Computed values

AuMo4GeC2 [No. 187] by HSE12s -> volume per atom 13.3 Å³ per atom
PdO2F5 [P1], -2.4% uniaxial strain along [001] by rev-vdW-DF2 -> volume per atom 12.6 Å³ per atom
Ti2MgN [No. 12] by PBEsol -> volume per atom 14.4 Å³ per atom
Co3Pt2Si4 [No. 156] by r²SCAN -> volume per atom 13.6 Å³ per atom
RhAgSi2 [No. 11] by PBEsol -> volume per atom 15.2 Å³ per atom
Hg3Cd2S4Se [No. 44] by r²SCAN -> volume per atom 26.5 Å³ per atom
Ag8CuSb3 [P3m1] by HSE06 -> volume per atom 20.0 Å³ per atom
S [No. 139], at 1 GPa by optPBE-vdW -> volume per atom 22.5 Å³ per atom; vs lab value: S (Fddd) at ambient pressure: volume 25.52 Å³/atom (diffraction)
InAg2AuLa4 [No. 166] by PBEsol -> volume per atom 26.9 Å³ per atom
CrFeIr2 [Pmmm], +3% biaxial strain in the (001) plane by PBEsol (remark: doubtful) -> volume per atom 13.3 Å³ per atom
Ni3Pd3Ge2Si2 [No. 8] by r²SCAN -> volume per atom 14.1 Å³ per atom
BaCaAg2As2 [P-3m1], +1.5% uniaxial strain along [11-20] by HSE06 -> volume per atom 25.2 Å³ per atom
Os3Mo [No. 59] by PBEsol -> volume per atom 14.2 Å³ per atom
Zn6BeSe7 [No. 160] by PET-OMat-S (machine-learned potential) -> volume per atom 22.7 Å³ per atom
Mg2Zn3S2Te3 [R3m], -3% uniaxial strain along [1-100] by HSE06 -> volume per atom 26.3 Å³ per atom
Pb5CoGd [No. 123], biaxial ε_∥ = +2%, (001) plane by PBEsol -> volume per atom 26.0 Å³ per atom
Ag4CuAuV2Te8 [I-4m2] by r²SCAN -> volume per atom 31.1 Å³ per atom
PbS [No. 63], at 6 GPa by LDA -> volume per atom 22.0 Å³ per atom; vs lab value: PbS (Fm-3m) at ambient pressure: volume 26.15 Å³/atom (diffraction)
Ir3NiCu2 [P4mm] by r²SCAN -> volume per atom 12.8 Å³ per atom
ZnLu2Si2 [No. 71] by MACE-MPA-0 (machine-learned potential) -> volume per atom 19.0 Å³ per atom
ZrHf3O8 [No. 6] by HSE06 -> volume per atom 9.8 Å³ per atom
SnNa2S2Te [No. 44] by PET-OMat-S (machine-learned potential) -> volume per atom 32.9 Å³ per atom
CdK2Ge [No. 63] by PBEsol -> volume per atom 32.7 Å³ per atom
Ga2In3BP6 [No. 156] by r²SCAN -> volume per atom 21.5 Å³ per atom